Computed values

Ti-Ga compound Ti2Ga [#139], neutral gallium vacancy, 27-atom simulation cell, Ga-rich chemical potentials
functional: r2SCAN+SOC
formation energy: 1.98 eV

Nb-Cu-Pb compound Nb12Cu3Pb [#202]
functional: DFT-PBEsol
atomic volume: 16.8 Å³/atom

In2Cs2As2O(010) slab [#12], 8.7 Å thick film
functional: DFT-PBEsol
γ_surf: 0.49 J m⁻²

Al4Fe3VMn4Ti4 [#215]
functional: AM05
remark: doubtful: it includes the strain energy of another functional's geometry
heat of formation: -0.25 eV atom⁻¹

Ag-Cu-Al compound Ag2Cu3Al [#10], (001) slab, 13.1 Å thick film
functional: DFT-HSE06
remark: doubtful: it includes the strain energy of another functional's geometry
γ_surf: 1.11 J m⁻²

Pb3CdSnTe5 (lead cadmium tin telluride) [#8], indium incorporated on the lead sublattice (site 2 of 3), 1 of 9 replaced
functional: PET-OMAD-S (machine-learned potential)
substitution energy: 0.19 eV

Y-Pd-Ag compound Y3Pd3Ag2 [#193], neutral silver antisite on the yttrium site, 32-atom supercell, elemental reference states
functional: DFT-r2SCAN
formation energy: 1.44 eV

Zr-Ni-Cu compound Zr2NiCu [#11]
functional: DFT (LDA)
mean density of states in a window of roughly ±0.2 eV centred on EF: 0.891 states/eV per atom

CdGa2O4 (cadmium gallium oxide) [#111], neutral oxygen vacancy, 28-atom supercell
functional: MS-B86bl
calculated widest band gap in the vicinity of the Fermi level: 2.116 eV
calculated electronic gap between occupied and empty levels: 2.116 eV
experiment: undoped CdGa2O4 (Fd-3m): band gap = 3.5 eV (powder, diffuse reflectance)

Fe3Co3Pt2Ni2 [Pm], Cu substituting for Pt (14-fold site), 1 in 6
functional: DFT-r2SCAN
mean density of states in a window of roughly ±0.4 eV centred on EF: 0.651 states/eV per atom
spin polarization near the Fermi level: -60.52 %
total magnetization of the cell: 49.05 μ_B
maximum spin magnetic moment on a single atom: 3.007 μ_B

MoSi7C8 [#156]
functional: DFT-HSE06
remark: doubtful: it includes the strain energy of another functional's geometry
heat of formation: -0.15 eV atom⁻¹

TiWP2 [P-3m1], Mo substituting for W, 1 in 9
functional: DFT-HSE06
mean density of states in a window of roughly ±0.4 eV centred on EF: 0.331 states/eV per atom

Au2AgTe4 (gold silver telluride) [#15], neutral gold self-interstitial, 28-atom supercell, elemental reference states
functional: DFT-r2SCAN
formation energy: 0.13 eV

MnAu8Cu2, (110) film, about 8 Å thick (on the ordered crystal's own axes)
functional: WC
vacuum work function: 4.84 eV

RhAsTe [P213]
functional: DFT-r2SCAN
atomic volume: 19.9 Å³/atom

U-Pt compound UPt [#166]
functional: DFT-r2SCAN
total magnetic moment per atom: 0.93 μ_B/atom
experiment: UPt (CrB type, Cmcm): saturation moment per atom = 0.1 μB (approximate, magnetization)